First-principles data

compound, symmetry, method, remark, result, measured
RhPt, P4/mmm, DFT (r2SCAN), -, ρλ product along [001] 3.211 10⁻¹⁶ Ω m², -
ordered Na0.4K0.6Br, C2/m, DFT (r2SCAN), -, reciprocal of the direction-averaged inverse hole effective mass 1.336 m_e, -
NiV2O6, C2/m, DFT (r2SCAN), doubtful: it relaxed to a cell whose proportions differ from the given one's by over 8%, net magnetic moment μ 0.22 μB/atom, -
quartz-type GeO2, -, PET-MAD-S 1.6 (machine-learned potential), without LO-TO splitting, ω_max(Γ) 932 1/cm, highest zone-centre phonon = 960 cm⁻¹ (Raman)